Simulation summary

- Ti4AlC2As (P-6m2, No. 187), ε = +3% along [1-100], all other strain components zero: DFT (r2SCAN) density of states within about 0.2 eV of the Fermi level 0.515 states/eV per atom, energy relative to the unstrained cell 8.815 meV/atom, uniaxial stress, positive in tension 7.272 GPa
- BaSr2Hf3O9 (P4/mmm, No. 123): DFT-PBEsol elastic constant C33 367.1 GPa, elastic constant C44 85.49 GPa, Poisson's ratio (Hill average) 0.248, longitudinal speed of sound in a polycrystal 6.331 km/s, transverse speed of sound in a polycrystal 3.663 km/s, elastic Debye temperature 503.3 K
- GaAl4As4Sb (R3m), -1.6% biaxial strain in the (0001) plane: GFN1-xTB (tight binding) volume 22.4 Å³/atom
- InGa4AlP6 (R3): HSE06@PBE calculated band gap 2.09 eV
- ordered BiIn0.5Ga0.5O3 (P-6m2, No. 187): DFT-PBEsol lowest optical phonon at the zone centre (negative if imaginary) 51.69 cm⁻¹
- ordered Hf0.25Zr0.75O2 (C222, No. 21): LAK (remark: doubtful: it includes the strain energy of another functional's geometry) energy of formation -3.84 eV/atom
- CaHgGeSb2 (P-6m2, No. 187), (0001)-plane biaxial strain: -1.6%: DFT (r2SCAN) density of states within about 0.2 eV of the Fermi level 0.450 states/eV per atom, energy relative to the unstrained cell -3.083 meV/atom, mean in-plane stress, positive in tension 0.194 GPa
- WZrS4 (P-3m1, No. 164): DFT-PBE (remark: doubtful: it includes the strain energy of another functional's geometry) energy of formation -1.04 eV/atom
- VMoS2 (P-3m1, No. 164): DFT-PBE density 6.274 g/cm³, mean distance to the nearest neighbour 2.403 Å, lattice constant a 3.207 Å, lattice constant c 6.270 Å, mean distance from the S site to its 6 nearest neighbours 2.427 Å
- NiAg (R-3m, No. 166), in the NiCu lattice: DFT-PBE mean Fermi velocity 3.862 10⁵ m/s, largest spin moment on one atom 0.120 μB
- ordered Al2S1.5Se1.5 (P2/m, No. 10): PBE+D3(BJ) (remark: doubtful) hole mass (harmonic mean over directions) 0.573 m_e
- ordered W0.5Mo0.5O2, two-dimensional structure: DFT (r2SCAN) (remark: doubtful: it includes the strain energy of another functional's geometry) energy of formation -2.04 eV/atom
- AsSbCl3I3 (P3): PBE+D3(BJ) volume 34.6 Å³/atom
- RuIr (P4/mmm, No. 123): SevenNet-l3i5 (machine-learned potential) energy of formation -0.02 eV/atom
- hexagonal tungsten mononitride (P-6m2, No. 187): DFT-PBE (remark: without LO-TO splitting) top optical phonon 455 cm-1
- Pb2TiSnO6 (Pmm2, No. 25): DFT (LDA) hole mass (harmonic mean over directions) 0.543 m_e
- Cd6S5Se (P3m1, No. 156): MACE-MPA-0 (machine-learned potential) volume 26.9 Å³/atom
- CsPt2Se3 (R-3m, No. 166), pressure: 6 GPa: HSE06@PBE calculated band gap 1.51 eV
- ordered ScIn0.5Ga0.5O3 (R3, No. 146), uniaxial strain ∥ [11-20]: -1.2%: DFT (LDA) calculated smallest direct gap 3.390 eV
- ordered PbSe0.75S0.25 (Pm-3m, No. 221): BLYP calculated band gap 0.46 eV
- TaNbMoSi6 (P2, No. 3): DFT-PBE density of states within about 0.2 eV of the Fermi level 0.317 states/eV per atom
- ScNi2Si2 (I4/mmm, No. 139), in the LaNi2Si2 lattice: DFT-PBEsol density of states within about 0.2 eV of the Fermi level 0.651 states/eV per atom, Drude plasma energy (mean over directions) 4.728 eV, Drude plasma energy (in the basal plane) 4.319 eV, Drude plasma energy (along c) 5.455 eV, resistivity times mean free path, ρλ (mean over directions) 11.05 10⁻¹⁶ Ω m², resistivity times mean free path, ρλ (in the basal plane) 12.63 10⁻¹⁶ Ω m²
- delafossite CuRhO2 (R-3m), +2.4% biaxial strain in the (0001) plane: PET-OMAD-S (machine-learned potential) (remark: without LO-TO splitting) top optical phonon 695 cm-1
- WS2 (tungsten(IV) sulfide) (P63/mmc, No. 194), (0001)-plane biaxial strain: +1%: GFN1-xTB (tight binding) volume 17.4 Å³/atom; vs observed: unstrained WS2 (P63/mmc): volume 17.68 Å³/atom (diffraction)
- ordered GeS1.5Se0.5, two-dimensional structure: DFT-PBEsol (remark: doubtful) ionization energy 5.80 eV
- ordered WS0.5Se0.5Te (P3m1, No. 156), (0001)-plane biaxial strain: -1.5%: GLLB-SC mean electron mass 0.55 m_e
- ScRh6C2S2 (Pm): DFT-PBE density of states within about 0.4 eV of the Fermi level 0.582 states/eV per atom
- ZrTi3N4 (R-3m): DFT-PBEsol (remark: doubtful: it includes the strain energy of another functional's geometry) energy of formation -1.92 eV/atom
- Al4PAs2Sb (Amm2): PBEsol+D3(BJ) hole mass (harmonic mean over directions) 0.237 m_e
- cubic lanthanum iron oxide (Pm-3m, No. 221): DFT-PBE density 6.899 g/cm³, mean distance to the nearest neighbour 2.101 Å, lattice constant a 3.880 Å, mean distance from the Fe site to its 6 nearest neighbours 1.940 Å; vs observed: LaFeO3 (orthorhombic perovskite, Pbnm, Pnma): density 6.705 g/cm³ (powder, XRD Rietveld refinement)
- ordered AlTe0.25Se0.375S0.375 (P3m1, No. 156): PET-MAD-S 1.6+D3(BJ) (machine-learned potential) (remark: without LO-TO splitting) top optical phonon 454 cm-1
- TeMoO6 (Pmm2, No. 25): DFT (LDA) (remark: doubtful) density of states within about 0.2 eV of the Fermi level 0.140 states/eV per atom